gamma-iron disilicide; PBEsol+DMFT; largest lasting moment of a d shell in the paramagnet 0.290 μB; largest instantaneous moment of a d shell 1.602 μB; mass enhancement of the quasiparticles 1.334
AlAs [P42/mnm]; r²SCAN; lowest optical phonon at the zone centre (negative if imaginary) 22.93 cm⁻¹; mean lattice thermal conductivity at 300 K 34.03 W/(m K); lattice thermal conductivity across the c axis at 300 K 28.96 W/(m K); lattice thermal conductivity along the c axis at 300 K 44.17 W/(m K); mean lattice thermal conductivity at 300 K with a single isotope of each element 34.03 W/(m K); vs observed: AlAs (F-43m): thermal conductivity = 91 W/(m K) (300 K, handbook value); AlAs (sphalerite, F-43m): thermal conductivity = 84 W/(m K) (300 K); AlAs (zincblende, F-43m): thermal conductivity = 0.8 W/(cm K)